Calculated properties

[RPBE] cubic AlCu [Pm3̄m]: atomic volume = 13.8 Å3/atom [measured: AlCu (C2/m): volume = 14.03 Å³/atom (diffraction)]
[PET-OMat-S (machine-learned potential)] tetragonal Au₂BaSe₂ [I4/mmm]: atomic volume = 25.1 Å3/atom
[GGA-PBE] rhombohedral NiCoLa₂ [R3m]: atomic volume = 25.9 Å3/atom
[GGA-PBEsol] ZrTaB2 [P4/mmm]: atomic volume = 12.9 Å3/atom
[WC] delafossite RhCuO₂ [R3̄m]: atomic volume = 11.6 Å3/atom [measured: volume = 11.71 Å³/atom (diffraction)]
[SevenNet-l3i5 (machine-learned potential)] rhombohedral LuTeF [R3̄m]: atomic volume = 23.5 Å3/atom
[GFN1-xTB (tight binding)] rhombohedral ordered Sn₀.₂₅Si₀.₂₅Ge₀.₅ [R3m], (0001)-plane biaxial strain: +0.8%: atomic volume = 25.6 Å3/atom
[GGA-PBEsol] hexagonal AuLi₂P [P6₃/mmc], (0001)-plane biaxial strain: +1.2%: atomic volume = 15.3 Å3/atom